Computed values

Within DFT-PBEsol, NbTi3Si2Ge2 [Pmmm] (+1% uniaxial strain along [001]) is found to have a volume of 15.2 Å³ per atom.

IrNi7Si8 [Cm] (at a pressure of 6 GPa) was studied in PW91, where its volume equals 12.3 Å³ per atom.

Within DFT-PBEsol, CdRh2Sn [Fm-3m] (at a pressure of 7.5 GPa) is found to have a volume of 15.5 Å³ per atom.

Within Stillinger-Weber (force field), ordered CdS0.5Se0.25Te0.25 [R3m] (+1% equibiaxial strain in (0001)) is found to have a volume of 28.0 Å³ per atom.

FeMnNi5Pd [P4/mmm] (-1.6% equibiaxial strain in (100)) was studied in DFT-PBEsol, where its volume equals 11.2 Å³ per atom.

Experimentally, unstrained LaSb (Fm-3m) has a volume of 34.35 Å³/atom (diffraction). rock salt LaSb (+2% equibiaxial strain in (001)) was studied in vdW-DF2, where its volume equals 39.5 Å³ per atom.

Within DFT-PBEsol, Ba2Hf3O9Sr [P4/mmm] is found to have a volume of 14.1 Å³ per atom.

In experiments on Si (Fd-3m) at ambient pressure, the volume is 20.02 Å³/atom (diffraction). diamond-structure Si (at a pressure of 1.5 GPa) was studied in GFN1-xTB (tight binding), where its volume equals 21.6 Å³ per atom.

Cl2SeSr2 [Ibam] was studied in PET-MAD-S 1.6+D3(BJ) (machine-learned potential), where its volume equals 34.4 Å³ per atom.

Within PBE+U, CO4Si [C2] is found to have a volume of 10.7 Å³ per atom.

Within DFT (LDA), ordered Ge2.5Si0.5N4 [R-3m] (-1.2% axial strain in the [1-100] direction) is found to have a volume of 9.3 Å³ per atom.

As measured, FeNi (P4/mmm) has a volume of 11.49 Å³/atom (diffraction). Within PET-OMat-S (machine-learned potential), FeNi [Pm-3m] is found to have a volume of 11.4 Å³ per atom.

Within DFT-PBEsol, Fe4CoPdNi2 [Amm2] (+1.5% biaxial strain in the (001) plane) is found to have a volume of 11.7 Å³ per atom.

La2Na2O10Zr3 [I4/mmm] was studied in DFT-PBEsol, where its volume equals 14.4 Å³ per atom.

Within PET-OMat-S (machine-learned potential), Ge3Hf3Ti2 [P6_3/mcm] is found to have a volume of 17.8 Å³ per atom.

Within DFT-PBE, Ga2InPSb2 [Imm2] (+1.6% axial strain in the [100] direction) is found to have a volume of 29.2 Å³ per atom.

ordered Hf0.25Zr0.75O2 [R-3m] was studied in MACE-MPA-0 (machine-learned potential), where its volume equals 11.3 Å³ per atom.

O6RuSr2Zr [P4/mmm] (-1.5% axial strain in the [001] direction) was studied in DFT-PBEsol, where its volume equals 12.8 Å³ per atom.

Within DFT-PBE, N3Nb2Ta [Pmn2_1] (-1.6% equibiaxial strain in (001)) is found to have a volume of 10.7 Å³ per atom.

cubic double perovskite O6Pb2SbSc was studied in MACE-MPA-0 (machine-learned potential), where its volume equals 13.8 Å³ per atom.

CoPdGa [Pnma] was studied in DFT-PBE, where its volume equals 13.5 Å³ per atom.

MgZr [R-3m] was studied in DFT-PBEsol, where its volume equals 21.7 Å³ per atom.

In the lab, unstrained Cl5Cs3Zn (I4/mcm) shows a volume of 34.39 Å³/atom (292 K, diffraction). Within MACE-MPA-0+D3(BJ) (machine-learned potential), Cl5Cs3Zn [I4/mcm] (+1.5% axial strain in the [110] direction) is found to have a volume of 34.8 Å³ per atom.

In experiments on unstrained AsF5 (P63/mmc), the volume is 15.42 Å³/atom (diffraction). Within DFT (LDA), AsF5 [I4/m] (+0.8% biaxial strain in the (001) plane) is found to have a volume of 12.0 Å³ per atom.

Ti2Ag [I4/mmm] (at 1.5 GPa) was studied in EAM (force field), where its volume equals 17.6 Å³ per atom.

Within MACE-MPA-0 (machine-learned potential), ordered Ba0.75Sr0.25Te [Pm-3m] (+2% axial strain in the [110] direction) is found to have a volume of 43.3 Å³ per atom.

Within SevenNet-l3i5 (machine-learned potential), AlN6Sc5 [C2/m] (+2% equibiaxial strain in (001)) is found to have a volume of 11.4 Å³ per atom.

AlMoCo6 [P-6m2] was studied in DFT-PBE, where its volume equals 11.5 Å³ per atom.

H2CdTiO4 [Pm] was studied in DFT-PBEsol, where its volume equals 9.4 Å³ per atom.

Within PET-MAD-S 1.6 (machine-learned potential), Al2AsSb [P3m1] is found to have a volume of 26.2 Å³ per atom.

BiSb3Te6 [R3m] (+1% equibiaxial strain in (0001)) was studied in SevenNet-0+D3(BJ) (machine-learned potential), where its volume equals 32.1 Å³ per atom.

FeLaSi [P4/nmm] was studied in DFT-PBEsol, where its volume equals 19.2 Å³ per atom.